MgPt2Sr2 (Immm) by r2SCAN → shear modulus 30 GPa, E-modulus 77 GPa
Sr2Ta2O7 (Cmcm), La on Sr's site by a hydrogen-like model (on r²SCAN's band mass) (remark: a hydrogen-like estimate) → ionisation energy of the defect's deepest level with respect to the nearer band edge (HSE06) 0.00 eV, La donor level below the conduction band minimum (HSE06) 0.00 eV
O3RaTc (P6_3/mmc) by r2SCAN → ΔEf -2.34 eV atom⁻¹
Ir15La16O48Tl (P-1), (0 0 1) slab by r2SCAN (remark: may be polar) → surface energy σ 1.26 J/m^2
Al2LaO6Y (Pmc2_1) by r2SCAN → crystal density 5.92 g/cm3, energy above the convex hull of competing phases 24 meV per atom, atomization energy per atom 6.83 eV atom⁻¹
Cs2NaYBr6 (I4/m), (112) surface by r2SCAN → surface energy σ 0.19 J/m^2
La2CoN2 (I4/mmm) by r2SCAN → cell volume per atom 17.2 Å³/atom
Ac9BaGe2Se8 (P4/nmm) by r2SCAN → magnetic moment per atom 0.00 μ_B/atom
Ge3O8Zn2 (Cmc2_1), (0 1 0) slab by r2SCAN → surface energy σ 1.25 J/m^2
Mn4OsPd27 (Pm-3m), (2 1 0) slab by r2SCAN → surface energy σ 1.90 J/m^2
ZnBe3Te4 (P3m1), interstitial H by the study of a defect (r²SCAN, against HSE06's band edges) → ΔEf of the defect at midgap under optimal growth conditions for its formation 1.31 eV
germanium oxide (I-43m) by HSE06 → ΔEf -1.67 eV atom⁻¹; vs experiment: GeO2 (P3121): formation enthalpy -550 kJ/mol, or -1.9 eV/atom (298 K, thermochemical tables)
LaY2Si2Te (Pmmn) by r2SCAN → cell volume per atom 25.9 Å³/atom
spinel LiO4Ti2, (1 0 0) slab by RPBE (remark: on (100), next to O and Ti) → dissociative adsorption barrier of gas-phase H2 (RPBE) 1.02 eV, ETS for H2 dissociation in RPBE 1.02 eV, RPBE energy of H2 fragments coadsorbed on neighboring sites 0.54 eV
Sc2Hf5S13 (R3), (0001) surface by r²SCAN+rVV10 (remark: may be polar) → surface energy σ 0.40 J/m^2
CoPt2 (P6_3mc) by r2SCAN → calculated bandgap energy 0.00 eV